geikielite (MgTiO3) in R-3
functional: PBE
elastic constant C$_{33}$: 255.1 GPa
elastic constant C$_{44}$: 73.06 GPa
Voigt-Reuss-Hill Poisson ratio ν$_{VRH}$: 0.277
polycrystalline P-wave velocity: 8.473 km s⁻¹
v$_t$ (polycrystal): 4.704 km s⁻¹
Θ$_D$ (elastic): 711.9 K
experimental value: longitudinal speed of sound = 8.38 km/s (ilmenite structure, polycrystal), transverse speed of sound = 4.49 km/s (ilmenite structure, polycrystal), Debye temperature = 687 K (from elastic constants, from the density and sound velocities measured by Liebermann)

As2 Be2 Ca1 in P-3m1
functional: LDA
elastic constant C$_{33}$: 155.7 GPa
elastic constant C$_{44}$: 38.84 GPa
Voigt-Reuss-Hill Poisson ratio ν$_{VRH}$: 0.235
polycrystalline P-wave velocity: 6.019 km s⁻¹
v$_t$ (polycrystal): 3.544 km s⁻¹
Θ$_D$ (elastic): 456.6 K

ordered AlAs$_{0.5}$Sb$_{0.5}$ in R3m
functional: PBE
elastic constant C$_{33}$: 115.0 GPa
elastic constant C$_{44}$: 29.46 GPa
Voigt-Reuss-Hill Poisson ratio ν$_{VRH}$: 0.253
calculated Vickers hardness (empirical relation): 5.008 GPa
polycrystalline P-wave velocity: 5.077 km s⁻¹
v$_t$ (polycrystal): 2.920 km s⁻¹

Sr2F3Cl in R3m
functional: PBEsol
elastic constant C$_{33}$: 63.11 GPa
elastic constant C$_{44}$: 12.68 GPa
Voigt-Reuss-Hill Poisson ratio ν$_{VRH}$: 0.314
polycrystalline P-wave velocity: 4.281 km s⁻¹
v$_t$ (polycrystal): 2.231 km s⁻¹
Θ$_D$ (elastic): 275.8 K

Pb6 S7 Sn1 in R-3
functional: PBE
elastic constant C$_{33}$: 79.11 GPa
elastic constant C$_{44}$: 43.85 GPa
Voigt-Reuss-Hill Poisson ratio ν$_{VRH}$: 0.257
polycrystalline P-wave velocity: 3.680 km s⁻¹
v$_t$ (polycrystal): 2.105 km s⁻¹
Θ$_D$ (elastic): 231.3 K

Ba2 Hf1 O4 in I4/mmm, pressure: 4 GPa
functional: PBE
elastic constant C$_{33}$: 222.1 GPa
elastic constant C$_{44}$: 45.41 GPa

ordered W$_{0.5}$Mo$_{0.5}$Te$_2$ in P-6m2
functional: PBE+D3(BJ)
elastic constant C$_{33}$: 69.70 GPa
elastic constant C$_{44}$: 30.64 GPa
Voigt-Reuss-Hill Poisson ratio ν$_{VRH}$: 0.171

Cd3 Tl1 in R-3m
functional: PBE
elastic constant C$_{33}$: 40.99 GPa
elastic constant C$_{44}$: 5.97 GPa
Voigt-Reuss-Hill Poisson ratio ν$_{VRH}$: 0.438
polycrystalline P-wave velocity: 2.025 km s⁻¹
v$_t$ (polycrystal): 0.674 km s⁻¹
Θ$_D$ (elastic): 77.54 K

WMoN2 in P3m1
functional: PBE
elastic constant C$_{33}$: 626.7 GPa
elastic constant C$_{44}$: 50.43 GPa

cinnabar HgTe in P3$_1$21
functional: PBEsol
elastic constant C$_{33}$: 56.34 GPa
elastic constant C$_{44}$: 18.32 GPa
Voigt-Reuss-Hill Poisson ratio ν$_{VRH}$: 0.296
polycrystalline P-wave velocity: 2.380 km s⁻¹
v$_t$ (polycrystal): 1.282 km s⁻¹
Θ$_D$ (elastic): 137.2 K
experimental value: HgTe (F-43m): Poisson's ratio = 0.344 (isotropic average of measured elastic constants), longitudinal speed of sound = 2.76 km/s (298 K), Debye temperature = 141.5 K

I1 O2 P1 Th2 in P4mm
functional: r2SCAN
elastic constant C$_{33}$: 38.78 GPa
elastic constant C$_{44}$: 25.18 GPa
Voigt-Reuss-Hill Poisson ratio ν$_{VRH}$: 0.198
polycrystalline P-wave velocity: 3.438 km s⁻¹
v$_t$ (polycrystal): 2.109 km s⁻¹
Θ$_D$ (elastic): 245.5 K

Ga1 O3 Sc1 in R32
functional: revPBE
elastic constant C$_{33}$: 256.2 GPa
elastic constant C$_{44}$: 67.77 GPa
Voigt-Reuss-Hill Poisson ratio ν$_{VRH}$: 0.308
polycrystalline P-wave velocity: 7.519 km s⁻¹
v$_t$ (polycrystal): 3.958 km s⁻¹
Θ$_D$ (elastic): 587.1 K

MgZn5Se3Te3 in P3m1, on the lattice of CdZn5Se3Te3
functional: PBEsol
elastic constant C$_{33}$: 102.5 GPa
elastic constant C$_{44}$: 15.68 GPa
Voigt-Reuss-Hill Poisson ratio ν$_{VRH}$: 0.319
polycrystalline P-wave velocity: 3.903 km s⁻¹
v$_t$ (polycrystal): 2.013 km s⁻¹
Θ$_D$ (elastic): 226.4 K

ordered In$_{0.5}$Al$_{0.5}$Sb in R3m
functional: PBEsol
elastic constant C$_{33}$: 90.60 GPa
elastic constant C$_{44}$: 21.63 GPa
Voigt-Reuss-Hill Poisson ratio ν$_{VRH}$: 0.281
calculated Vickers hardness (empirical relation): 3.697 GPa
polycrystalline P-wave velocity: 4.004 km s⁻¹
v$_t$ (polycrystal): 2.209 km s⁻¹

Ba3 Si1 in P6$_3$/mcm
functional: PBE+D3(BJ)
elastic constant C$_{33}$: 12.22 GPa
elastic constant C$_{44}$: 3.35 GPa

ordered CuIn$_{0.5}$Al$_{0.5}$O$_2$ in P-3m1
functional: WC
elastic constant C$_{33}$: 432.0 GPa
elastic constant C$_{44}$: 15.60 GPa
Voigt-Reuss-Hill Poisson ratio ν$_{VRH}$: 0.374
polycrystalline P-wave velocity: 5.898 km s⁻¹
v$_t$ (polycrystal): 2.646 km s⁻¹
Θ$_D$ (elastic): 388.9 K

As2 Pb1 S2 Te2 in R-3m
functional: LDA
elastic constant C$_{33}$: 60.14 GPa
elastic constant C$_{44}$: 34.54 GPa
Voigt-Reuss-Hill Poisson ratio ν$_{VRH}$: 0.250
polycrystalline P-wave velocity: 3.771 km s⁻¹
v$_t$ (polycrystal): 2.176 km s⁻¹
Θ$_D$ (elastic): 246.5 K

NiAs-type PtBi in P63/mmc
functional: PBEsol
elastic constant C$_{33}$: 232.0 GPa
elastic constant C$_{44}$: 34.82 GPa
Voigt-Reuss-Hill Poisson ratio ν$_{VRH}$: 0.378
polycrystalline P-wave velocity: 3.361 km s⁻¹
v$_t$ (polycrystal): 1.491 km s⁻¹
Θ$_D$ (elastic): 177.1 K
experimental value: Debye temperature = 157.6 K (single crystal, calorimetric, T^3 term of the low-temperature heat capacity in 0.1 T)

ordered AlP$_{0.5}$As$_{0.5}$ in P-4m2, in the unit cell of Ga$_2$PAs
functional: PBEsol
elastic constant C$_{33}$: 122.1 GPa
elastic constant C$_{44}$: 55.66 GPa
Voigt-Reuss-Hill Poisson ratio ν$_{VRH}$: 0.284
polycrystalline P-wave velocity: 6.738 km s⁻¹
v$_t$ (polycrystal): 3.699 km s⁻¹
Θ$_D$ (elastic): 442.6 K

Al1 O6 Sc3 in R3
functional: PBE
elastic constant C$_{33}$: 258.4 GPa
elastic constant C$_{44}$: 89.52 GPa
Voigt-Reuss-Hill Poisson ratio ν$_{VRH}$: 0.291
polycrystalline P-wave velocity: 8.781 km s⁻¹
v$_t$ (polycrystal): 4.771 km s⁻¹
Θ$_D$ (elastic): 711.0 K

Br1 Mg2 P1 in R3m
functional: LDA
elastic constant C$_{33}$: 38.99 GPa
elastic constant C$_{44}$: 7.26 GPa
Voigt-Reuss-Hill Poisson ratio ν$_{VRH}$: 0.356
polycrystalline P-wave velocity: 4.361 km s⁻¹
v$_t$ (polycrystal): 2.064 km s⁻¹
Θ$_D$ (elastic): 232.2 K

wurtzite BAs
functional: PBEsol
elastic constant C$_{33}$: 375.6 GPa
elastic constant C$_{44}$: 107.0 GPa

In1 N3 Sc2 in P-3m1
functional: PBEsol
elastic constant C$_{33}$: 384.6 GPa
elastic constant C$_{44}$: 102.4 GPa
Voigt-Reuss-Hill Poisson ratio ν$_{VRH}$: 0.244
polycrystalline P-wave velocity: 7.928 km s⁻¹
v$_t$ (polycrystal): 4.611 km s⁻¹
Θ$_D$ (elastic): 671.8 K

RuNi2Al6 in P-3m1
functional: LDA
elastic constant C$_{33}$: 189.5 GPa
elastic constant C$_{44}$: 50.01 GPa
Voigt-Reuss-Hill Poisson ratio ν$_{VRH}$: 0.325
polycrystalline P-wave velocity: 6.405 km s⁻¹
v$_t$ (polycrystal): 3.263 km s⁻¹
Θ$_D$ (elastic): 440.2 K